crystal, space group, case, theory, remark, calculated band gap Eg [eV], measured
chalcopyrite zinc germanium phosphide, "I-42d, no. 122", geometry optimized with r2SCAN, G0W0@HSE06, -, 2.15, "band gap = 2.0 eV (single crystal, absorption edge and electroreflectance)"
Cs2ZnGe3S8, "P2_1/c, no. 14", -, PBE0, it relaxed far from the starting structure, 4.14, Cs2ZnGe3S8 (phase not stated): band gap = 3.32 eV
MgAl2O4 spinel, Fd-3m, -, HSE06+D3, -, 7.45, -
orthorhombic perovskite terbium scandate, -, -, vdW-DF2, 4f levels left out, 4.34, "TbScO3 (Pnma): optical gap = 5.61 eV (extrapolated as a direct edge, at an unstated temperature, by spectroscopic ellipsometry, on a film)"
barium pentatitanate, "P2_1/c, no. 14", -, HSEsol, -, 4.35, -
beta-NaFeO2-type lithium gallium selenide, -, geometry optimized with r2SCAN, an optimally tuned hybrid with spin-orbit coupling, -, 3.76, "band gap = 3.34 eV (single crystal, 298 K)"
α-vanadium pentoxide, "Pmmn, no. 59", -, BLYP, it relaxed far from the starting structure, 2.04, band gap = 2.3 eV
K2FeGe3Se8, "P2_1, no. 4", -, PBE0, -, 3.03, band gap = 1.95 eV (monoclinic)
La3LuSe6, Pnnm, on the r2SCAN+rVV10 structure, LAK, -, 0.92, "band gap = 1.26 eV (powder, diffuse reflectance)"
rutile zinc fluoride, -, -, vdW-DF3-opt2, -, 3.47, band gap = 7.0 eV
α-InCl, P213, on the r2SCAN structure, an optimally tuned hybrid with r2SCAN's spin-orbit coupling, -, 3.35, -
omeiite (OsAs2), -, geometry optimized with r2SCAN, r2SCAN0, -, 2.07, "optical gap = 0.9 eV (298 K, approximate, diffuse reflectance)"